Benchmark for Rb2PuO2Cl4 (C2/m)

Volume. Calculations give 27.76 Å³/atom with mBEEF, 27.03 Å³/atom with DFT (r2SCAN), 29.29 Å³/atom with CHGNet 0.3.0 (machine-learned potential), 25.64 Å³/atom with r2SCAN+rVV10, 26.16 Å³/atom with DFT (PBEsol) and 27.22 Å³/atom with r2SCAN+U. Experiment gives 26.12 Å³/atom (100 K, diffraction).